First-principles data

PBEsol run on MoWPt4 (Pmmm, no. 47), 1/1 superlattice finished: volume = 14.9 Å³ per atom
HSE06 run on MgCdTe2 (P-6m2, no. 187), 2/2 superlattice finished: volume = 27.3 Å³ per atom
PBEsol run on Pt6AgAu (P4/mmm), 3 + 3 superlattice finished: formation energy = 0.04 eV per atom
PBEsol run on PrSCl (P4/nmm, no. 129) finished: volume = 21.6 Å³ per atom
r²SCAN run on RbGaS2 (Ama2) finished: volume = 32.0 Å³ per atom; vs experiment: RbGaS2 (C2/c): volume 26.01 Å³/atom (293 K, diffraction)
PET-OMat-S (machine-learned potential) run on Rb2Pt3Se4 (Fmmm) finished: formation energy = -0.68 eV per atom
HSE06 run on beta-RbCuC2 finished: onset of strong absorption (10 per μm) = 3.254 eV, reflectance at 589 nm = 10.72 %, refractive index at 589 nm = 1.974, extinction coefficient at 589 nm = 0.000, refractive index at 193 nm = 1.221, extinction coefficient at 193 nm = 0.434
PET-OMat-S (machine-learned potential) run on Pt4CoNi (P4/nmm, no. 129) finished: formation energy = -0.09 eV per atom
r²SCAN run on Ta2V2GeSi (P4mm, no. 99) finished: volume = 14.9 Å³ per atom
PET-OMat-S (machine-learned potential) run on Rh2Cu3Ni3 (Pmmn, no. 59), 2/2 superlattice finished: shear modulus (Hill average) = 67.49 GPa, Young's modulus (Hill average) = 180.0 GPa, Poisson's ratio (Hill average) = 0.333, longitudinal speed of sound in a polycrystal = 5.249 km/s, transverse speed of sound in a polycrystal = 2.624 km/s, elastic Debye temperature = 381.5 K
PBEsol run on ZrNi2Si2 (I4/mmm, no. 139) finished: density of states within about 0.4 eV of the Fermi level = 0.598 states/eV per atom
PBEsol run on Mn2Rh2Co2AlGa (P-4m2, no. 115), 2/2 superlattice finished: magnetic moment = 1.01 μB per atom